Calculated properties

Fe5Sn in P-3m1 by PET-OMat-S (machine-learned potential) => lowest optical phonon frequency at Γ (imaginary shown as negative) 134.4 cm-1
SrZnO2 in Cmcm by LDA => calculated band gap Eg 2.05 eV [experimental value: SrZnO2 (Pnma): band gap = 3.95 eV (nanostructure, optical absorption edge)]
TiN in P-6m2 by HSE06 (remark: doubtful: it includes the strain energy of another functional's geometry) => energy difference ΔE vs. the rock salt (B1) structure 307.9 meV per atom
GePb2C2Sn in P3m1 by r2SCAN => density of electronic states g(E) within roughly 0.2 eV on either side of the Fermi level 0.392 states/eV per atom
Lu2TeH4 in R-3m by LDA (remark: doubtful: the gap is so narrow that the bands may be inverted) => effective mass of electrons 0.58 m₀
ZrNiGe half-Heusler, +1.5% biaxial strain parallel to (001) by PBEsol (remark: without LO-TO splitting) => maximum zone-center phonon frequency (no LO-TO splitting) 248 cm-1
Ti5SnIn2O2 in I4/mmm by r2SCAN => formation energy -1.06 eV/atom
CaAuAl6 in P4/mmm by LAK => calculated band gap Eg 0.00 eV